Compound & Symmetry & System & Method & Remark & Result & measured \\
\hline
rock-salt cobalt monohydride & - & - & DFT-PBE & - & elastic modulus C12 139.5 GPa; elastic modulus C44 119.1 GPa; maximum site-projected spin moment 1.220 μB; polycrystalline Poisson's ratio ν (Hill average) 0.271; aggregate compressional wave velocity V_P 6.775 km s⁻¹; transverse acoustic velocity v_T in polycrystalline form 3.797 km s⁻¹ & ordered moment = 1.3 μB (powder, for Co) \\
sodium manganese trifluoride & Pm-3m & - & DFT-PBEsol & not the ground state & net magnetization 1.00 μ_B/atom & - \\
SiGe & P3m1 & - & DFT-HSE06 & - & computed energy gap 0.83 eV & Si0.5Ge0.5 (alloy, amorphous): optical gap = 1.45 eV (film, hydrogenated a-Si,Ge:H, about 50 at.% Ge, glow discharge, Tauc plot) \\
Ga7N2P3As2 & Imm2 & - & PET-OMat-S (machine-learned potential) & - & Debye temperature derived from elastic moduli 409.9 K & - \\
TaWN2 & P3m1 & on the lattice of MoWN2 & DFT-PBE & - & average nearest-neighbour interatomic distance 2.180 Å; ⟨d_NN⟩ (Ta site, 6-fold coordination) 2.200 Å & - \\
Fe2PtPd & I4/mmm & - & optB88-vdW & doubtful: it includes the strain energy of another functional's geometry & enthalpy of formation -0.14 eV per atom & - \\
rhombohedral potassium niobate & - & -0.8% strain applied along the [11-20] axis & PET-OMAD-S (machine-learned potential) & - & average volume per atom 12.8 Å^3/atom & unstrained KNbO3 (P4mm): volume = 12.98 Å³/atom (diffraction) \\
Hf2TaGeO8 & Pmm2 & - & MACE-MPA-0 (machine-learned potential) & - & average volume per atom 11.0 Å^3/atom & - \\
LiAgAuSn & F-43m & - & r2SCAN+D3(BJ) & - & electronic DOS in a window of about ±0.2 eV centered on the Fermi energy 0.220 states/eV per atom & - \\
AlB3As4 & P-43m & -4.5% biaxial strain in the (001) plane & DFT (LDA) & - & average electron effective mass 0.31 m₀ & - \\
ScAlN2 & P4/mmm & - & DFT-PBEsol & - & Voigt–Reuss–Hill shear modulus 178.1 GPa; Young's modulus E in the Hill approximation 423.4 GPa; elastic modulus C11 487.7 GPa; elastic modulus C12 64.07 GPa; elastic modulus C13 132.9 GPa & - \\
CdPtH6 & R-3m & - & PET-MAD-S 1.6+D3(BJ) (machine-learned potential) & - & Voigt–Reuss–Hill shear modulus 13.44 GPa; Young's modulus E in the Hill approximation 33.42 GPa; elastic modulus C11 11.99 GPa; elastic modulus C12 2.63 GPa; elastic modulus C13 7.98 GPa; elastic modulus C33 263.0 GPa & - \\